{"compound": "monoclinic LuNbS4", "space_group": "P2/c", "method": "PET-MAD-S 1.6 (machine-learned potential)", "lowest zone-center optical phonon frequency (negative if imaginary) [cm^-1]": 64.58}
{"compound": "orthorhombic MgTa2Se6", "space_group": "Imm2", "method": "r2SCAN+rVV10", "remark": "doubtful: it includes the strain energy of another functional's geometry", "E_form [eV/atom]": -0.74}
{"compound": "CdPb3Sn2Se6", "space_group": "Pm", "system": "at 3 GPa", "method": "r2SCAN meta-GGA", "remark": "doubtful: the gap is so narrow that the bands may be crossed or inverted", "calculated Eg [eV]": 0.12}
{"compound": "monoclinic Nb2S5", "space_group": "C2/m", "method": "DFT-LDA", "remark": "doubtful: it includes the strain energy of another functional's geometry", "E_form [eV/atom]": -0.69}
{"compound": "tetragonal K2MgH4", "space_group": "I4/mmm", "method": "r2SCAN meta-GGA", "E_form [eV/atom]": -0.35}
{"compound": "cubic Mo3P", "space_group": "Pm-3n", "lab value": "Mo3P (I-42m): volume 14.46 Å³/atom (173 K, diffraction)", "method": "DFT-LDA", "volume [Å^3/atom]": 13.9}
{"compound": "CdZnAl4O8", "space_group": "R3m", "method": "r2SCAN meta-GGA", "max. Γ phonon freq. (computed cell) [cm^-1]": 847.4}
{"compound": "Hf3ZrCN3", "space_group": "P3m1", "method": "HSE06 hybrid DFT", "remark": "doubtful: it includes the strain energy of another functional's geometry", "E_form [eV/atom]": -1.54}
{"compound": "brookite (TiO2)", "lab value": "band gap 2.96 eV (brookite)", "method": "HSE12", "calculated direct gap Eg,dir [eV]": 4.380}
{"compound": "HfNbC2", "space_group": "R-3m", "system": "+3% biaxial strain in the (11-20) plane", "method": "DFT-LDA", "average Fermi velocity [10⁵ m/s]": 6.144, "E_strain [meV/atom]": 39.39, "mean biaxial stress (tension positive) [GPa]": 17.53}
{"compound": "LiBaOH", "space_group": "P4/nmm", "method": "DFT (PBEsol)", "elastic stiffness c13 [GPa]": 20.97, "elastic stiffness c33 [GPa]": 117.8, "elastic stiffness c44 [GPa]": 28.79, "Hill-averaged Poisson ratio": 0.241, "polycrystalline longitudinal sound velocity [km s⁻¹]": 4.711, "S-wave velocity of the polycrystalline material [km s⁻¹]": 2.751}
{"compound": "Hf2WN", "space_group": "Immm", "method": "r2SCAN meta-GGA", "lowest zone-center optical phonon frequency (negative if imaginary) [cm^-1]": 117.0}
{"compound": "hexagonal Y2CN2O2", "space_group": "P63/mmc", "system": "+1.5% axial strain in the [0001] direction", "method": "DD-r2SCANH", "calculated Eg [eV]": 6.24}
{"compound": "tetragonal ScRhGaAl4", "space_group": "P4/mmm", "method": "r2SCAN meta-GGA", "unit-cell edge length a [Å]": 4.185, "lattice parameter c [Å]": 6.696, "crystallographic density Dx [g cm⁻³]": 4.609, "average nearest-neighbor distance [Å]": 2.606}
{"compound": "tetragonal Sr4ZnO5", "space_group": "I4", "method": "r2SCAN meta-GGA", "calculated Eg [eV]": 3.19}
{"compound": "tetragonal Zr4AuCu", "space_group": "I422", "method": "HSE06 hybrid DFT", "density of electronic states g(E) within roughly 0.2 eV on either side of the Fermi level [states/eV per atom]": 1.072, "elastic stiffness c11 [GPa]": 142.3, "elastic stiffness c12 [GPa]": 119.8, "elastic stiffness c13 [GPa]": 101.7, "elastic stiffness c33 [GPa]": 148.4, "elastic stiffness c44 [GPa]": 0.95}